Simulation summary

tetragonal Pd3 V2 (I4/mmm) | BEEF-vdW | volume: 14.6 Å³/atom
rock-salt HfN (Fm-3m), +1% biaxial strain in the (111) plane | DFT (r2SCAN) | volume: 11.7 Å³/atom; vs observed: unstrained HfN (Fm-3m): volume 11.53 Å³/atom (diffraction)
WMoIrPt (Pmmm) | DFT (LDA) | volume: 14.6 Å³/atom
tetragonal Mg1 Na1 Sb1 (P4/nmm) | DFT (LDA) | volume: 25.8 Å³/atom; vs observed: volume 27.57 Å³/atom (diffraction)
tetragonal Cu2 Mg1 S2 Se1 (I-4m2) | PET-MAD-S 1.6 (machine-learned potential) | volume: 20.0 Å³/atom
orthorhombic ordered In0.75Ga0.25Se (Cmcm) | HISS | volume: 28.3 Å³/atom
monoclinic ordered Zr0.25Ti0.75Si (Cm), -2% uniaxial strain along [100] | hybrid DFT (HSE06) | volume: 15.2 Å³/atom
KClF2 (P63/mmc) | DFT (r2SCAN) | volume: 22.7 Å³/atom
orthorhombic Bi2 O7 Sr2 (Imma) | r2SCAN+D4 | volume: 15.0 Å³/atom
orthorhombic Ni5 Ti1 (Cmmm) | HSE03 | volume: 11.1 Å³/atom
K2MgZn2Se4 (C2/m) | DFT (LDA) | volume: 23.4 Å³/atom
hexagonal Co4 Ni1 Pt1 (P6/mmm), at 6 GPa | DFT (r2SCAN) | volume: 11.5 Å³/atom